Relaxed structures from a DFT study of H on S's site in ZnS (F-43m)

They can include metastable forms and reference structures, such as a clean host or a free molecule. Learned potentials proposed many of the starting structures, and made any amorphous part.

A periodic cell (HS26Zn27, charge +1), relaxed in r2SCAN:
54
Lattice="-8.0852 0 8.0852 0 8.0852 8.0852 -8.0852 8.0852 0" pbc="T T T"
Zn -2.709 2.716 0.023
Zn -2.676 0.055 2.712
Zn -5.38 2.686 2.704
Zn -2.65 5.344 2.715
Zn -5.069 7.768 3.014
S -9.334 9.488 3.962
S -4.031 4.019 4.055
S -6.744 6.702 4.077
Zn -5.371 0.055 5.409
Zn -8.058 2.718 5.374
Zn -5.369 5.343 5.438
Zn -10.771 5.428 5.398
Zn -8.085 8.136 5.386
Zn -2.689 8.076 5.396
Zn -10.773 10.757 5.4
Zn -5.401 10.802 5.419
Zn -8.086 13.433 5.361
S -4.033 6.73 6.749
S -9.439 6.792 6.731
S -6.723 9.433 6.746
S -9.427 12.11 6.744
S -6.756 4.042 6.77
S -12.21 9.49 6.837
Zn -0.303 7.773 7.781
Zn -8.099 5.445 8.07
Zn -10.784 8.14 8.082
Zn -5.387 8.088 8.096
Zn -8.081 10.773 8.087
Zn -10.809 13.432 8.086
Zn -5.392 13.439 8.104
Zn -5.548 2.73 8.261
S -9.403 4.043 9.412
S -12.092 6.703 9.423
S -6.731 6.744 9.439
S -9.423 9.434 9.445
S -4.033 9.433 9.433
H -14.817 10.153 9.441
S -6.728 12.104 9.439
S -12.145 12.128 9.473
S -9.446 14.789 9.462
Zn -7.918 2.729 10.628
Zn -5.362 5.452 10.81
Zn -8.073 8.089 10.783
Zn -10.749 10.801 10.768
Zn -8.062 13.438 10.777
S -9.422 6.731 12.134
S -6.735 9.433 12.136
S -12.106 9.461 12.149
S -14.785 12.13 12.112
S -9.433 12.139 12.144
S -12.102 14.879 12.152
S -9.442 9.463 14.811
S -12.109 12.139 14.821
S -14.793 14.789 14.807

A periodic cell (HS26Zn27, charge -1), relaxed in r2SCAN:
54
Lattice="-8.0852 0 8.0852 0 8.0852 8.0852 -8.0852 8.0852 0" pbc="T T T"
Zn -7.9 7.957 0.156
Zn -5.531 7.924 2.538
Zn -5.38 2.712 2.696
Zn -10.709 8.169 2.721
S -9.304 9.566 3.909
S -4.02 4.045 4.043
S -6.769 6.694 4.073
Zn -8.112 8.171 5.313
Zn -8.074 2.696 5.442
Zn -10.78 5.41 5.379
Zn -5.372 5.392 5.4
Zn -13.426 8.17 5.439
Zn -10.777 10.725 5.386
S -6.754 4.102 6.727
S -9.456 6.823 6.685
S -4.027 6.764 6.73
S -6.732 9.45 6.718
S -9.433 12.13 6.721
S -12.246 9.559 6.858
Zn -8.124 5.466 8.03
Zn -10.83 8.166 8.034
Zn -10.708 2.694 8.083
Zn -2.7 5.393 8.077
Zn -5.387 8.115 8.08
Zn -8.085 10.798 8.075
Zn -5.875 2.793 8.543
S -9.423 4.099 9.404
S -12.082 6.701 9.38
S -6.731 6.761 9.425
H -14.784 8.127 9.434
S -9.435 9.446 9.423
S -4.023 9.45 9.427
S -6.727 12.136 9.425
S -12.128 12.175 9.438
S -9.45 14.797 9.46
Zn -7.615 2.786 10.279
Zn -10.757 5.396 10.776
Zn -8.082 8.109 10.772
Zn -10.837 10.778 10.757
Zn -8.114 13.445 10.806
Zn -13.423 13.544 10.81
S -12.219 9.355 12.014
S -9.429 6.76 12.132
S -6.733 9.445 12.131
S -9.459 12.074 12.149
S -14.801 12.177 12.102
S -12.086 14.908 12.147
Zn -13.485 10.777 13.391
Zn -8.076 5.391 13.455
Zn -10.776 8.138 13.468
S -12.09 12.063 14.775
S -14.769 14.794 14.782
S -9.322 9.354 14.914
Zn -13.428 13.44 16.121

A periodic cell (HS26Zn27, charge -3), relaxed in r2SCAN with forces of up to 0.11 eV/Å left:
54
Lattice="-8.0852 0 8.0852 0 8.0852 8.0852 -8.0852 8.0852 0" pbc="T T T"
H -6.633 7.815 1.305
Zn -5.912 8.492 2.646
Zn -5.372 2.744 2.683
Zn -8.095 5.496 2.677
Zn -10.688 8.13 2.676
S -4.007 4.054 4.037
S -9.37 9.499 4.001
S -6.762 6.717 4.119
Zn -8.112 2.733 5.39
Zn -10.754 5.414 5.382
Zn -5.379 5.402 5.394
Zn -13.42 8.122 5.402
Zn -8.116 8.11 5.371
Zn -10.798 10.73 5.411
S -6.76 4.086 6.7
S -4.026 6.759 6.73
S -6.729 9.475 6.725
S -9.452 12.148 6.737
S -9.444 6.773 6.76
S -12.188 9.48 6.8
Zn -10.635 2.71 8.082
Zn -8.096 5.386 8.081
Zn -13.402 5.481 8.095
Zn -10.848 8.111 8.092
Zn -5.373 8.128 8.066
Zn -15.773 8.293 8.115
Zn -8.082 10.831 8.082
Zn -10.808 13.495 8.157
Zn -6.392 2.285 8.308
S -6.719 6.772 9.423
S -9.431 9.469 9.427
S -4.009 9.467 9.418
S -12.206 12.109 9.365
S -6.723 12.178 9.425
S -9.39 14.901 9.357
S -9.295 3.978 9.488
S -12.085 6.757 9.479
Zn -15.492 10.486 10.641
Zn -10.719 5.372 10.687
Zn -10.879 10.832 10.738
Zn -8.084 8.12 10.771
Zn -13.404 13.49 10.758
S -9.425 6.743 12.1
S -12.16 9.414 12.089
S -6.718 9.461 12.111
S -9.444 12.143 12.072
S -12.067 14.873 12.101
S -14.759 12.21 12.155
Zn -10.796 8.14 13.42
Zn -13.415 10.828 13.444
Zn -8.091 5.399 13.452
S -14.755 14.759 14.717
S -9.413 9.379 14.769
S -12.06 12.129 14.85

A periodic cell (HS26Zn27, charge -2, atomic moments summing to 0.5 μB), relaxed in r2SCAN:
54
Lattice="-8.0852 0 8.0852 0 8.0852 8.0852 -8.0852 8.0852 0" pbc="T T T"
H -6.738 8.023 1.334
Zn -5.389 2.723 2.684
Zn -8.094 5.44 2.701
Zn -10.719 8.134 2.691
S -9.316 9.513 3.925
S -4.022 4.036 4.039
S -6.724 6.724 4.067
Zn -8.081 8.132 5.325
Zn -8.083 2.722 5.436
Zn -10.772 5.418 5.388
Zn -5.391 5.388 5.397
Zn -13.454 8.128 5.433
Zn -10.779 10.721 5.38
S -9.437 6.803 6.715
S -4.03 6.752 6.723
S -6.722 9.457 6.722
S -9.434 12.119 6.715
S -6.728 4.062 6.752
S -12.235 9.513 6.843
Zn -10.708 2.72 8.069
Zn -13.443 5.446 8.057
Zn -8.107 5.414 8.051
Zn -2.712 5.384 8.086
Zn -10.83 8.129 8.067
Zn -5.381 8.106 8.073
Zn -8.08 10.804 8.078
Zn -15.985 8.19 8.236
Zn -13.969 10.682 8.544
S -9.388 4.048 9.432
S -12.091 6.734 9.434
S -6.731 6.758 9.427
S -9.432 9.451 9.43
S -4.027 9.459 9.417
S -12.151 12.138 9.419
S -6.728 12.159 9.418
S -9.46 14.81 9.417
Zn -15.673 10.667 10.304
Zn -13.657 8.219 10.603
Zn -10.75 5.385 10.748
Zn -8.085 8.105 10.781
Zn -10.829 10.803 10.776
Zn -13.44 13.501 10.798
S -9.431 6.745 12.122
S -12.151 9.392 12.084
S -6.733 9.453 12.129
S -14.811 12.142 12.094
S -9.436 12.123 12.129
S -12.097 14.883 12.134
Zn -8.066 5.382 13.438
Zn -13.456 10.803 13.406
Zn -10.767 8.148 13.467
S -12.107 12.118 14.807
S -14.815 14.805 14.772
S -9.378 9.393 14.853

A periodic cell (HS26Zn27, atomic moments summing to 0.5 μB), relaxed in r2SCAN with forces of up to 0.14 eV/Å left:
54
Lattice="-8.0852 0 8.0852 0 8.0852 8.0852 -8.0852 8.0852 0" pbc="T T T"
Zn -5.396 2.696 2.702
Zn -2.71 5.393 2.694
Zn -8.05 5.454 2.687
Zn -0.118 2.84 2.935
S -6.686 6.764 4.041
S -4.043 4.028 4.056
S -9.436 9.402 4.089
Zn -8.09 2.73 5.378
Zn -10.751 5.397 5.392
Zn -5.406 5.369 5.419
Zn -8.033 8.063 5.414
Zn -2.694 8.062 5.41
Zn -10.828 10.776 5.445
Zn -5.342 10.773 5.437
Zn -8.091 13.492 5.434
S -6.721 3.977 6.784
S -9.406 6.727 6.76
S -4.046 6.716 6.762
S -12.153 9.39 6.778
S -6.727 9.44 6.76
S -9.438 12.113 6.761
Zn -7.981 0.149 7.99
Zn -13.45 5.419 8.118
Zn -8.047 5.375 8.083
Zn -10.775 8.066 8.11
Zn -5.386 8.088 8.095
Zn -8.08 10.786 8.112
Zn -2.693 10.775 8.084
Zn -10.784 13.472 8.127
Zn -13.668 10.504 8.202
H -15.014 9.415 8.548
S -9.393 4.002 9.45
S -6.732 6.73 9.446
S -9.431 9.424 9.445
S -4.034 9.431 9.443
S -12.196 12.032 9.401
S -6.723 12.137 9.441
S -9.343 14.899 9.379
S -12.147 6.774 9.486
Zn -10.75 16.163 10.745
Zn -8.084 8.089 10.792
Zn -13.507 8.289 10.766
Zn -10.783 10.8 10.785
Zn -13.449 13.457 10.75
S -9.428 6.715 12.135
S -6.731 9.422 12.142
S -9.411 12.164 12.094
S -12.091 14.799 12.095
S -12.069 9.455 12.187
S -14.776 12.14 12.184
Zn -13.447 16.147 13.448
S -9.453 9.458 14.786
S -12.105 12.155 14.85
S -14.791 14.818 14.823

A periodic cell (HS26Zn27, charge -1), relaxed in r2SCAN with forces of up to 0.11 eV/Å left:
54
Lattice="-8.0852 0 8.0852 0 8.0852 8.0852 -8.0852 8.0852 0" pbc="T T T"
Zn -2.708 5.362 2.699
Zn -8.085 5.468 2.663
S -6.667 6.822 3.947
S -4.082 4.024 4.045
S -9.492 9.421 4.007
Zn -8.092 8.104 5.307
Zn -8.101 2.703 5.438
Zn -2.731 2.67 5.389
Zn -5.441 5.381 5.392
Zn -2.687 8.054 5.423
S -9.398 6.715 6.684
S -4.08 6.718 6.74
S -12.167 9.382 6.745
S -6.768 9.427 6.708
S -9.455 12.109 6.719
S -6.689 3.944 6.826
Zn -10.765 8.045 8.046
Zn -8.098 5.34 8.07
Zn -2.705 5.39 8.082
Zn -5.429 8.093 8.074
Zn -8.107 10.781 8.072
Zn -13.474 10.551 8.313
Zn -8.162 0.522 8.499
S -9.511 4.046 9.385
S -12.108 6.685 9.395
S -6.769 6.72 9.42
S -9.458 9.421 9.421
S -4.079 9.432 9.417
S -6.77 12.131 9.422
S -9.482 14.838 9.422
S -12.128 12.118 9.452
H -13.557 9.413 9.602
Zn -8.169 2.266 10.25
Zn -13.286 8.202 10.687
Zn -5.474 5.319 10.793
Zn -2.766 8.045 10.791
Zn -8.111 8.081 10.776
Zn -10.756 10.812 10.808
Zn -5.43 10.779 10.765
S -14.963 11.978 11.97
S -9.447 6.71 12.125
S -6.775 9.43 12.127
S -9.387 12.169 12.133
S -12.226 14.79 12.131
S -12.058 9.452 12.189
Zn -13.556 10.809 13.387
Zn -10.813 13.488 13.449
Zn -5.487 8.045 13.513
Zn -16.136 13.45 13.451
S -9.509 9.463 14.81
S -12.235 12.169 14.762
S -14.963 14.918 14.906
Zn -10.874 10.834 16.102
Zn -13.572 13.54 16.122

A periodic cell (HS26Zn27, charge -2, atomic moments summing to 0.5 μB), relaxed in r2SCAN with forces of up to 0.16 eV/Å left:
54
Lattice="-8.0852 0 8.0852 0 8.0852 8.0852 -8.0852 8.0852 0" pbc="T T T"
Zn -5.371 2.67 2.748
Zn -8.047 5.427 2.73
Zn -10.669 8.126 2.74
S -9.325 9.471 4.043
S -4.008 3.999 4.079
S -6.723 6.727 4.098
Zn -2.756 8.06 5.343
Zn -8.085 2.688 5.445
Zn -10.734 5.394 5.435
Zn -5.406 5.357 5.409
Zn -8.094 8.068 5.409
Zn -10.78 10.684 5.442
Zn -8.101 13.397 5.363
Zn -13.433 8.076 5.482
S -6.728 4.022 6.767
S -9.422 6.735 6.82
S -4.034 6.698 6.761
S -6.709 9.418 6.782
S -9.432 12.09 6.772
S -12.197 9.452 6.882
H -6.989 1.238 8.024
Zn -10.681 2.678 8.137
Zn -8.082 5.324 8.134
Zn -13.421 5.399 8.146
Zn -10.835 8.064 8.147
Zn -5.362 8.069 8.123
Zn -8.075 10.762 8.127
Zn -10.753 13.474 8.141
Zn -13.938 10.587 8.473
S -12.11 12.112 9.435
S -9.338 14.872 9.405
S -9.292 3.908 9.526
S -6.708 6.712 9.475
S -12.183 6.771 9.524
S -9.421 9.407 9.484
S -4.007 9.413 9.473
S -6.715 12.1 9.474
Zn -15.421 10.532 10.54
Zn -10.766 5.326 10.718
Zn -13.886 8.477 10.655
Zn -8.073 8.057 10.824
Zn -10.8 10.793 10.815
Zn -13.395 13.465 10.823
S -9.447 6.682 12.128
S -12.143 9.423 12.127
S -9.406 12.128 12.141
S -6.72 9.394 12.181
S -14.732 12.127 12.188
S -12.054 14.85 12.166
Zn -13.402 10.783 13.526
S -9.5 9.38 14.755
S -14.788 14.679 14.775
S -12.058 12.116 14.896
Zn -7.974 8.082 16.053

A periodic cell (HS26Zn27, charge -2, atomic moments summing to 0.5 μB), relaxed in r2SCAN with forces of up to 0.24 eV/Å left:
54
Lattice="-8.0852 0 8.0852 0 8.0852 8.0852 -8.0852 8.0852 0" pbc="T T T"
Zn -8.068 8.407 0.337
Zn -2.736 0.033 2.737
Zn -2.687 5.361 2.698
Zn -8.135 5.472 2.692
S -6.735 6.843 3.968
S -9.466 9.508 3.97
S -4.084 4.058 4.054
Zn -8.156 8.18 5.3
Zn -2.751 2.647 5.395
Zn -8.122 2.754 5.438
Zn -5.459 5.46 5.35
Zn -2.671 8.098 5.431
Zn -5.483 0.039 5.476
S -6.739 4.103 6.723
S -9.476 6.814 6.705
S -4.078 6.752 6.733
S -6.778 9.459 6.718
S -9.474 12.127 6.722
S -12.273 9.502 6.838
Zn -8.137 5.424 8.04
Zn -2.733 5.398 8.083
Zn -10.865 8.129 8.078
Zn -5.43 8.12 8.072
Zn -8.128 10.806 8.078
Zn -13.759 10.716 8.444
S -9.471 4.07 9.378
S -12.116 6.692 9.435
S -6.775 6.761 9.425
S -9.485 9.459 9.441
S -4.09 9.464 9.425
S -6.788 12.159 9.437
S -9.529 14.827 9.443
S -12.142 12.177 9.461
Zn -7.81 2.338 9.793
H -13.598 9.471 9.785
Zn -13.416 8.19 10.69
Zn -5.455 5.38 10.82
Zn -8.129 8.106 10.777
Zn -10.833 10.828 10.816
Zn -5.434 10.814 10.781
S -14.917 12.05 12.013
S -9.441 6.727 12.137
S -6.793 9.462 12.136
S -9.454 12.181 12.147
S -12.067 9.441 12.213
S -12.226 14.875 12.165
Zn -13.536 10.827 13.389
Zn -16.129 13.446 13.452
Zn -10.838 13.533 13.473
S -9.475 9.468 14.822
S -12.214 12.17 14.792
S -14.949 14.905 14.909
Zn -10.833 10.84 16.126
Zn -13.544 13.545 16.15

A periodic cell (HS26Zn27, charge -3), relaxed in r2SCAN:
54
Lattice="-8.0852 0 8.0852 0 8.0852 8.0852 -8.0852 8.0852 0" pbc="T T T"
H -6.708 7.723 1.329
Zn -5.938 8.454 2.639
Zn -5.375 2.756 2.675
Zn -8.129 5.494 2.667
Zn -10.703 8.117 2.667
S -4.007 4.069 4.03
S -9.384 9.486 3.994
S -6.793 6.702 4.127
Zn -8.125 2.738 5.391
Zn -10.773 5.403 5.387
Zn -5.382 5.416 5.388
Zn -13.415 8.116 5.383
Zn -8.126 8.115 5.376
Zn -10.78 10.744 5.386
S -6.768 4.103 6.69
S -4.032 6.761 6.732
S -6.737 9.477 6.726
S -9.452 12.151 6.735
S -9.46 6.77 6.761
S -12.169 9.482 6.78
Zn -10.637 2.714 8.089
Zn -8.106 5.39 8.084
Zn -13.411 5.492 8.094
Zn -10.843 8.113 8.099
Zn -5.38 8.132 8.064
Zn -15.633 8.421 8.121
Zn -8.084 10.834 8.082
Zn -6.143 2.347 8.232
Zn -10.832 13.476 8.155
S -6.726 6.774 9.425
S -9.436 9.472 9.431
S -4.021 9.472 9.415
S -12.25 12.065 9.356
S -6.73 12.185 9.421
S -9.437 14.873 9.36
S -9.283 3.971 9.49
S -12.099 6.776 9.487
Zn -15.444 10.448 10.62
Zn -10.708 5.383 10.686
Zn -8.083 8.128 10.779
Zn -10.905 10.802 10.756
Zn -13.429 13.477 10.762
S -9.425 6.755 12.11
S -12.16 9.389 12.117
S -6.717 9.473 12.115
S -9.471 12.132 12.071
S -12.075 14.854 12.091
S -14.774 12.199 12.157
Zn -13.418 10.823 13.444
Zn -8.086 5.415 13.461
Zn -10.769 8.156 13.459
S -14.745 14.78 14.713
S -9.378 9.388 14.81
S -12.073 12.124 14.862

A periodic cell (HS26Zn27, charge -2, atomic moments summing to 0.5 μB), relaxed in r2SCAN with forces of up to 0.26 eV/Å left:
54
Lattice="-8.0852 0 8.0852 0 8.0852 8.0852 -8.0852 8.0852 0" pbc="T T T"
Zn -5.384 2.689 2.734
Zn -8.047 5.454 2.725
Zn -10.675 8.142 2.729
S -9.318 9.499 4.028
S -4.025 4.015 4.071
S -6.71 6.761 4.072
Zn -2.792 8.074 5.313
Zn -10.737 5.421 5.429
Zn -5.426 5.369 5.406
Zn -8.083 8.084 5.394
Zn -10.798 10.714 5.445
Zn -8.111 13.432 5.381
Zn -8.091 2.711 5.451
Zn -13.428 8.106 5.478
S -6.723 4.022 6.779
S -4.049 6.719 6.753
S -9.414 6.759 6.807
S -6.713 9.442 6.769
S -9.44 12.105 6.772
S -12.205 9.475 6.892
H -7.104 1.299 8.017
Zn -10.694 2.691 8.122
Zn -8.075 5.34 8.124
Zn -13.425 5.427 8.141
Zn -10.831 8.085 8.138
Zn -5.375 8.087 8.111
Zn -8.077 10.782 8.121
Zn -10.78 13.481 8.134
Zn -14.004 10.542 8.576
S -12.136 12.122 9.434
S -9.355 14.884 9.393
S -9.321 3.941 9.511
S -6.711 6.729 9.476
S -12.172 6.785 9.516
S -9.429 9.439 9.48
S -4.014 9.428 9.464
S -6.722 12.128 9.464
Zn -13.882 8.516 10.59
Zn -15.539 10.604 10.582
Zn -10.777 5.346 10.722
Zn -8.079 8.082 10.814
Zn -10.806 10.829 10.816
Zn -13.402 13.48 10.828
S -9.45 6.704 12.123
S -12.171 9.452 12.106
S -9.406 12.157 12.139
S -6.727 9.414 12.178
S -14.749 12.161 12.204
S -12.057 14.875 12.158
Zn -13.405 10.811 13.525
S -9.539 9.397 14.722
S -14.795 14.724 14.78
S -12.063 12.144 14.889
Zn -8.019 8.105 16.028

A periodic cell (HS26Zn27, atomic moments summing to 0.5 μB), relaxed in r2SCAN with forces of up to 0.14 eV/Å left:
54
Lattice="-8.0852 0 8.0852 0 8.0852 8.0852 -8.0852 8.0852 0" pbc="T T T"
Zn -7.892 8.024 0.176
Zn -5.54 7.99 2.525
Zn -2.664 0.05 2.698
Zn -5.382 2.705 2.69
S -4.028 4.047 4.039
S -6.766 6.72 4.04
S -9.347 9.52 3.955
Zn -5.371 0.04 5.399
Zn -5.378 5.415 5.373
Zn -8.091 8.131 5.352
Zn -10.774 10.771 5.385
S -6.761 4.08 6.707
S -4.031 6.749 6.732
S -9.446 6.781 6.701
S -6.732 9.439 6.722
S -9.426 12.135 6.725
S -12.197 9.507 6.803
Zn -8.091 5.446 8.05
Zn -2.673 5.419 8.08
Zn -10.796 8.125 8.061
Zn -5.386 8.106 8.077
Zn -8.082 10.791 8.076
Zn -5.497 2.813 8.17
S -9.441 4.087 9.387
S -12.113 6.718 9.384
S -6.732 6.751 9.422
H -14.79 8.427 9.441
S -9.432 9.437 9.423
S -4.028 9.442 9.422
S -6.728 12.125 9.424
S -12.112 12.16 9.447
S -9.421 14.819 9.464
Zn -7.98 2.818 10.647
Zn -10.781 5.415 10.775
Zn -5.366 5.444 10.783
Zn -8.081 8.103 10.773
Zn -10.817 10.749 10.78
Zn -8.104 13.439 10.797
S -12.213 9.35 12.027
S -9.425 6.747 12.126
S -6.733 9.44 12.126
S -9.451 12.074 12.134
S -14.792 12.16 12.123
S -12.096 14.864 12.136
Zn -13.462 10.75 13.423
Zn -8.074 5.417 13.479
Zn -10.772 8.115 13.471
Zn -8.098 10.753 13.502
Zn -10.775 13.474 13.464
S -12.099 12.07 14.786
S -14.775 14.817 14.819
S -9.326 9.352 14.911
Zn -10.734 10.752 16.145
Zn -13.438 13.434 16.13

A periodic cell (HS63Zn64, charge +1), relaxed in r2SCAN:
128
Lattice="-10.7802 0 10.7802 0 10.7802 10.7802 -10.7802 10.7802 0" pbc="T T T"
Zn -2.718 2.709 0.014
Zn -2.691 0.043 2.703
Zn -5.394 2.696 2.698
Zn -5.347 8.036 2.704
Zn -7.784 10.472 2.996
S -12.012 12.167 3.928
S -4.029 4.031 4.034
S -6.732 6.723 4.049
S -9.452 9.399 4.06
Zn -13.433 13.463 5.348
Zn -5.386 0.013 5.394
Zn -8.082 2.696 5.386
Zn -5.383 5.362 5.398
Zn -8.077 8.036 5.433
Zn -13.474 8.099 5.389
Zn -2.695 8.066 5.39
Zn -10.788 10.824 5.386
Zn -5.361 10.769 5.42
Zn -8.101 13.489 5.412
S -4.042 6.722 6.739
S -6.735 9.423 6.738
S -12.123 9.457 6.72
S -14.823 12.147 6.739
S -9.428 12.126 6.742
S -12.118 14.812 6.726
S -6.747 4.03 6.752
S -9.442 6.722 6.756
Zn -0.008 8.037 8.043
Zn -8.077 0.044 8.09
Zn -10.766 2.71 8.062
Zn -13.48 5.401 8.08
Zn -8.088 5.374 8.105
Zn -16.171 8.099 8.086
Zn -10.785 8.109 8.078
Zn -5.391 8.066 8.086
Zn -13.479 10.793 8.082
Zn -8.084 10.776 8.091
Zn -2.723 10.769 8.057
Zn -16.214 13.462 8.13
Zn -10.783 13.477 8.09
Zn -5.394 13.475 8.088
Zn -13.483 16.144 8.079
Zn -8.086 16.164 8.084
S -6.741 6.726 9.438
S -12.145 6.764 9.416
S -9.43 9.433 9.433
S -4.042 9.423 9.43
S -14.841 9.457 9.437
S -12.126 12.125 9.435
S -6.733 12.122 9.429
S -14.836 14.812 9.443
S -9.427 14.816 9.432
S -12.133 17.505 9.428
S -9.46 4.036 9.456
S -17.636 12.168 9.551
Zn -0.298 10.476 10.482
Zn -10.801 5.43 10.76
Zn -5.409 5.373 10.785
Zn -2.737 8.037 10.773
Zn -13.483 8.109 10.775
Zn -8.086 8.085 10.781
Zn -16.175 10.824 10.772
Zn -10.779 10.781 10.782
Zn -5.395 10.776 10.779
Zn -13.471 13.476 10.777
Zn -8.085 13.467 10.78
Zn -10.789 16.147 10.772
Zn -5.389 16.165 10.781
Zn -8.094 18.812 10.789
Zn -8.267 2.724 10.962
S -12.106 4.037 12.101
S -14.805 6.722 12.119
S -9.433 6.736 12.128
S -17.501 9.399 12.108
S -12.129 9.433 12.13
S -6.737 9.433 12.126
S -14.819 12.126 12.133
S -9.432 12.124 12.128
S -4.046 12.126 12.124
H -20.215 12.833 12.13
S -12.129 14.816 12.133
S -6.736 14.816 12.123
S -14.84 17.502 12.138
S -9.432 17.486 12.128
S -12.143 20.181 12.148
S -17.541 14.816 12.155
Zn -10.606 2.725 13.299
Zn -13.457 5.374 13.473
Zn -8.066 5.431 13.496
Zn -10.78 8.085 13.475
Zn -5.382 8.109 13.48
Zn -13.47 10.776 13.477
Zn -8.086 10.78 13.474
Zn -16.149 13.488 13.461
Zn -10.781 13.467 13.476
Zn -8.077 16.147 13.484
Zn -13.476 16.164 13.475
Zn -10.771 18.812 13.467
S -12.123 6.727 14.819
S -14.823 9.423 14.826
S -9.435 9.433 14.824
S -17.5 12.142 14.842
S -12.132 12.122 14.828
S -6.739 12.125 14.822
S -20.187 14.817 14.801
S -14.825 14.821 14.828
S -9.437 14.816 14.825
S -17.501 17.545 14.84
S -12.131 17.514 14.827
S -14.804 20.238 14.819
Zn -10.777 5.375 16.153
Zn -8.08 8.109 16.178
Zn -10.782 10.776 16.166
Zn -13.472 13.475 16.167
Zn -16.166 16.18 16.174
Zn -10.78 16.165 16.171
S -12.131 9.423 17.518
S -14.822 12.132 17.519
S -9.437 12.126 17.515
S -17.513 14.821 17.515
S -12.134 14.822 17.52
S -20.203 17.503 17.501
S -14.823 17.534 17.517
S -17.521 20.238 17.537
S -12.145 12.144 20.196
S -14.821 14.822 20.207
S -17.514 17.513 20.209
S -20.193 20.18 20.198

A periodic cell (HS63Zn64, charge -1), relaxed in r2SCAN:
128
Lattice="-10.7802 0 10.7802 0 10.7802 10.7802 -10.7802 10.7802 0" pbc="T T T"
Zn -10.613 10.625 0.158
Zn -8.239 10.616 2.535
Zn -5.378 2.697 2.691
Zn -8.083 5.389 2.693
Zn -13.411 10.845 2.722
S -11.971 12.229 3.886
S -4.028 4.037 4.038
S -6.728 6.728 4.045
S -9.467 9.382 4.073
Zn -10.808 10.844 5.324
Zn -13.392 13.444 5.308
Zn -8.084 2.698 5.396
Zn -5.379 5.375 5.394
Zn -13.476 8.098 5.389
Zn -8.084 8.074 5.396
Zn -16.148 10.805 5.407
S -6.735 4.039 6.745
S -9.442 6.738 6.736
S -4.04 6.744 6.737
S -6.74 9.445 6.724
S -12.132 9.476 6.706
S -9.433 12.135 6.718
S -14.82 12.179 6.735
S -12.123 14.818 6.724
Zn -10.757 2.687 8.147
Zn -8.085 5.396 8.089
Zn -16.167 8.095 8.08
Zn -10.79 8.122 8.052
Zn -5.383 8.11 8.08
Zn -18.829 10.841 8.141
Zn -13.492 10.805 8.062
Zn -8.094 10.796 8.071
Zn -10.776 13.478 8.073
Zn -13.478 16.155 8.076
Zn -16.247 13.446 8.162
S -9.444 4.095 9.427
S -12.155 6.789 9.397
S -6.727 6.758 9.424
S -9.433 9.443 9.424
S -4.028 9.446 9.437
S -14.846 9.472 9.42
S -12.129 12.134 9.425
S -6.734 12.128 9.428
S -14.83 14.82 9.432
S -9.426 14.822 9.425
S -12.129 17.51 9.425
S -17.666 12.225 9.582
Zn -10.814 5.431 10.742
Zn -16.227 10.84 10.744
Zn -13.405 2.686 10.797
Zn -5.395 5.394 10.782
Zn -13.5 8.118 10.762
Zn -8.085 8.091 10.78
Zn -10.783 10.789 10.773
Zn -5.377 10.796 10.788
Zn -13.482 13.478 10.78
Zn -8.081 13.477 10.775
Zn -10.78 16.168 10.777
Zn -13.479 18.857 10.78
Zn -8.568 2.778 11.258
S -12.128 4.093 12.113
S -14.817 6.735 12.11
S -9.43 6.749 12.125
S -17.479 9.382 12.087
S -12.132 9.441 12.122
S -6.728 9.443 12.128
H -20.2 10.844 12.127
S -14.837 12.133 12.12
S -9.431 12.131 12.125
S -4.023 12.136 12.128
S -12.131 14.823 12.13
S -6.73 14.822 12.121
S -17.513 14.872 12.138
S -14.821 17.52 12.136
S -9.431 17.511 12.124
S -12.155 20.168 12.163
Zn -10.3 2.775 12.99
Zn -16.234 13.464 13.449
Zn -13.465 5.394 13.47
Zn -16.155 8.071 13.468
Zn -10.777 8.09 13.471
Zn -13.485 10.795 13.463
Zn -8.079 10.788 13.477
Zn -10.781 13.478 13.475
Zn -13.503 16.147 13.487
Zn -18.828 16.21 13.507
Zn -10.806 18.826 13.5
Zn -16.138 18.901 13.485
S -17.64 12.057 14.694
S -12.132 6.756 14.829
S -14.831 9.444 14.815
S -9.428 9.441 14.827
S -12.127 12.127 14.822
S -6.731 12.133 14.824
S -14.851 14.785 14.822
S -9.435 14.823 14.826
S -20.198 14.872 14.821
S -12.152 17.478 14.845
S -17.484 17.569 14.848
S -14.792 20.257 14.825
Zn -16.225 10.806 16.111
Zn -18.885 13.464 16.098
Zn -10.774 5.393 16.16
Zn -13.477 8.108 16.174
Zn -10.768 10.795 16.18
Zn -13.483 13.469 16.176
Zn -10.793 16.149 16.195
Zn -16.168 16.169 16.168
Zn -18.849 18.898 16.195
S -12.119 9.445 17.528
S -14.818 12.096 17.513
S -9.425 12.134 17.532
S -17.512 14.784 17.483
S -12.129 14.786 17.544
S -20.197 17.517 17.513
S -14.821 17.521 17.514
S -17.506 20.253 17.54
Zn -16.157 13.465 18.849
Zn -18.849 16.144 18.833
Zn -13.416 10.807 18.921
Zn -13.476 16.17 18.86
Zn -21.554 18.854 18.853
S -14.79 14.784 20.204
S -17.491 17.476 20.184
S -20.171 20.165 20.177
S -11.999 12.058 20.334
Zn -16.14 16.144 21.542
Zn -18.836 18.827 21.53
